According to SevenNet-l3i5+D3(BJ) (machine-learned potential), BiSbO4 (Cmmm) (pressure: 8 GPa) has a V/N of 13.6 Å3/atom. Experimentally, BiSbO4 (C2/c) at ambient pressure has a volume of 12.86 Å³/atom (293 K, diffraction).

At the LAK level, D022 NbPd3 (I4/mmm) shows a V/N of 16.4 Å3/atom. Measurements on it find a volume of 15.01 Å³/atom (diffraction).

At the DFT (PBEsol) level, HfV3O8 (Pm) shows a V/N of 16.4 Å3/atom.

At the PET-OMat-S (machine-learned potential) level, HfAl (P4/mmm) shows a V/N of 18.8 Å3/atom.

At the DFT-LDA level, PbSnI4 (R-3m) shows a V/N of 38.4 Å3/atom.

According to GFN1-xTB (tight binding), AlB5N5P (Amm2) has a V/N of 10.9 Å3/atom.

At the WC level, GaAl2As3 (P3m1) shows a V/N of 23.0 Å3/atom.

According to DFT (PBE), HfSnO4 (P-4m2) has a V/N of 11.7 Å3/atom.

According to DFT (r2SCAN), Nb3CN2 (C2/m) (uniaxially strained by +1.2% along [001]) has a V/N of 11.0 Å3/atom.

According to DFT (PBE), gamma-TiFeH2 (Cmmm) (remark: doubtful) has a V/N of 7.5 Å3/atom. Experiment gives TiFeH2 (P2/m) a volume of 7.78 Å³/atom (diffraction).

According to r²SCAN+D3(BJ), InBNP (P-6m2) has a V/N of 17.4 Å3/atom.

According to DFT (PBE), orthorhombic NaOH (uniaxially strained by -1.5% along [100]) has a V/N of 11.3 Å3/atom. As measured, unstrained NaOH (P21/m) has a volume of 10.98 Å³/atom (diffraction).

At the rigid-ion Morse (force field) level, MgZnO2 (Cm) (uniaxially strained by -0.75% along [100]) shows a V/N of 11.8 Å3/atom.

At the DFT (PBEsol) level, TaNbP2 (Pmm2) (-0.5% uniaxial strain along [100]) shows a V/N of 15.5 Å3/atom.

At the DFT (PBEsol) level, YAlO3 (R32) ((0001) biaxial strain, ε = -2%) shows a V/N of 11.1 Å3/atom. In the lab, unstrained YAlO3 (P63/mmc) shows a volume of 12.34 Å³/atom (diffraction).

At the DFT (PBEsol) level, VSe (P6_3/mmc) (remark: not the ground state) shows a V/N of 16.8 Å3/atom. Experimentally, it has a volume of 16.59 Å³/atom (diffraction).

At the DFT-LDA level, zinc-blende ZnS (F-43m) ((111) biaxial strain, ε = +0.5%) shows a V/N of 18.8 Å3/atom. As measured, unstrained ZnS (F-43m) has a volume of 19.78 Å³/atom (diffraction).

At the PBE+U level, Sr4V2BiO9 (Cm) shows a V/N of 14.4 Å3/atom.

At the DFT (PBE) level, CoPt2Ni2Si4 (P3m1) (uniaxially strained by +1% along [0001]) shows a V/N of 14.5 Å3/atom.

According to DFT (PBEsol), Fe2C (Pnnm) (↑↓↑↓ spin stacking of (100) planes) has a V/N of 8.9 Å3/atom.

At the CHGNet 0.3.0 (machine-learned potential) level, Zr2Nb3C2N3 (R3m) shows a V/N of 11.7 Å3/atom.

According to CHGNet 0.3.0 (machine-learned potential), HgCd2Zn2S5 (R3m) ((0001) biaxial strain, ε = +2%) has a V/N of 24.3 Å3/atom.

According to PET-OMat-S (machine-learned potential), Ta2Nb3VN6 (P3m1) (P3m1 ordered phase, 0% dissimilar pairs) has a V/N of 10.7 Å3/atom.

At the DFT (PBEsol) level, SrCaRu2O6 (I-42m) (at 4 GPa) shows a V/N of 11.3 Å3/atom.